formula  space group  system  method  remark  result  experimental value
Cd13In2Se16  I-42m  -  r2SCAN+rVV10  -  rigidity modulus 14 GPa; tensile modulus 38 GPa  -
trigonal Ca₂Fe₂O₅  P3̄m1  -  r2SCAN+U  -  formation energy per atom -2.4 eV per atom  Ca2Fe2O5 (Pnma): formation enthalpy -2140 kJ/mol (298 K, thermochemical tables)
Li2HgAl2S5  C2  -  r²SCAN  -  formation energy per atom -1.2 eV per atom  -
X2-Y₂SiO₅  -  -  r²SCAN  -  formation energy per atom -3.7 eV per atom  formation enthalpy -2868 kJ/mol (high-temperature drop solution calorimetry)
rhombohedral Ta₂CBi₂  R3̄m  -  r2SCAN+rVV10  -  formation energy per atom -0.3 eV per atom  -
monoclinic Ag  Cm  non-spin-polarized  r2SCAN+rVV10  -  volumetric mass density 10.19 g cm⁻³; E_coh per atom 3.11 eV per atom; electronic density of states at the Fermi level N(EF) 0.241 per eV per atom  Ag (fcc, Fm-3m): cohesive energy 284.6 kJ/mol, or 2.95 eV per atom; Ag (phase not stated): density 10.5 g/cm³ (293 K, cubic)
NaCa6O6(O2)  P4/nmm  -  r2SCAN+U  -  calculated VBM–CBM gap 0.0 eV  -
cubic ordered Mg₀.₇₅Zn₀.₂₅Se  P4̄3m  -  r2SCAN+rVV10  -  volumetric mass density 3.75 g cm⁻³; E_hull (compound itself excluded from the hull) 31 meV per atom; E_coh per atom 3.52 eV per atom  -
schafarzikite-type MgSb₂O₄  -  -  r²SCAN  -  K0 57 GPa  -
triclinic SrLa₁₂Sn₂TcO₂₄  P1  -  r²SCAN  the magnetic order is undecided  net spin moment 0.1 Bohr magnetons per atom  -
rhombohedral Zr₃TlP₂S₂  R3̄m  (0001)-oriented surface  r²SCAN  -  surface energy σ 0.2 J/m²  -
tetragonal Zn₂Al₂S₅  I4̄m2  -  HSE06  -  calculated smallest direct gap 2.96 eV  -
Y3Ni2RhSb3  P3m1  (01-12) surface, no spin  r²SCAN  -  surface energy σ 1.2 J/m²  -
Rb4Ag13  R-3m  -  r2SCAN+rVV10  -  net spin moment 0.0 Bohr magnetons per atom  -
trigonal NaGe₁₀MoTe₈Se₄  P3m1  -  r2SCAN+rVV10  -  maximum local moment m_max 2.06 μB; magnetization 0.06 T; energy gain of the FM state over the most stable alternative spin configuration 2 meV per magnetic atom  -
orthorhombic NiAl₂GeO₆  Pna2₁  (010)-oriented surface  r2SCAN+U  -  ionization energy 7.1 eV  -
Ga2AlF7  Cmcm  (010) surface  r2SCAN+rVV10  -  ionization potential (semilocal DFT) 6.37 eV; semilocal EA 2.12 eV  -
triclinic InNb₃O₈  P1̄  -  r2SCAN+rVV10  -  volumetric mass density 4.68 g cm⁻³; E_hull (compound itself excluded from the hull) 56 meV per atom; E_coh per atom 6.46 eV per atom  -
cubic Ca₃Ga₂V₃O₁₂  Ia3̄d  -  r²SCAN  the magnetic order is undecided  maximum local moment m_max 0.73 μB; magnetization 0.15 T; energy gain of the FM state over the most stable alternative spin configuration 1 meV per magnetic atom  -
tetragonal Ca₂Y₂HfCO₂N₂  P4/nmm  -  r²SCAN  -  K0 156 GPa  -
rhombohedral K₆BaTh₆F₃₀  R3̄  (213̄1)-oriented surface  r²SCAN  -  surface energy σ 0.6 J/m²  -
triclinic Li₂Mg₃BeIn₂Te₈  P1  -  HSE06  -  calculated VBM–CBM gap 2.5 eV  -
tetragonal Ca₂CoNi₃Si₄  P4̄m2  -  r²SCAN  -  formation energy per atom -0.6 eV per atom  -
orthorhombic OsSbS  Fdd2  temperature: 300  HSE06  -  HSE06 κph(300 K) along the crystallographic c axis from the Peierls–Boltzmann equation 32.14 W m⁻¹ K⁻¹  -